Within r2SCAN with the RPA's correction, a neutral vacancy on the oxygen sublattice in orthorhombic BiPd<sub>3</sub>O<sub>6</sub> (No. 65) is found to have an oxygen vacancy energy E<sub>vac</sub> with the random-phase approximation (RPA) correction of 1.31 eV.
Within r²SCAN, NiPd (R-3m) is found to have an E<sub>form</sub> of the lowest-energy stoichiometric antisite pair of 0.02 eV.
Within HSE06, monoclinic Ti<sub>3</sub>SnO<sub>8</sub> (No. 10) is found to have a computed minimum direct energy gap of 3.50 eV, a density of 5.04 g/cm³ and an energy relative to competing phases of 39 meV/atom.
Within r²SCAN, orthorhombic Y<sub>3</sub>Cu<sub>4</sub>Ge<sub>4</sub>(121) surface (No. 71) is found to have a workfunction of 3.94 eV.
Within r2SCAN+D4, orthorhombic Ge<sub>4</sub>Se<sub>9</sub> (No. 29) is found to have a modulus of rigidity (G) of 9 GPa and a Young's modulus of 22 GPa.
gamma-Fe<sub>2</sub>WO<sub>6</sub> was studied in HSE06, where its average volume per atom equals 10.5 Å³/atom. When Fe2WO6 (Pbcn) is measured, the volume is 10.59 Å³/atom (diffraction).
Within r²SCAN, alpha-sodium metavanadate(31-1) surface (No. 15) is found to have a surface energy γ of 0.49 J/m².
Hf36Al18N18S (Amm2) (no spin) was studied in r²SCAN, where its average volume per atom equals 15.4 Å³/atom.
tetragonal TaNi<sub>6</sub>Ga(111) surface (No. 123) (spin-restricted) was studied in r²SCAN, where its surface energy γ equals 2.57 J/m².
tetragonal yttrium pyrogermanate (ion: Cu, by: interstitial, directions: 1) was studied in a search for hops corrected in HSE06 (with a learned potential, which alone relaxed some or all structures), where its HSE06-calculated migration energy E<sub>m</sub> of Cu_i along the easiest route equals 1.296 eV.
InTeS (P21/c) was studied in r2SCAN+rVV10, where its density equals 5.50 g/cm³, its energy relative to competing phases equals 58 meV/atom and its cohesive energy of the solid equals 3.24 eV atom⁻¹.
Within HSE06, tetragonal BaMgPF (No. 129) is found to have a computed minimum direct energy gap of 2.46 eV and a computed electronic band gap E<sub>g</sub> with SOC included of 2.43 eV.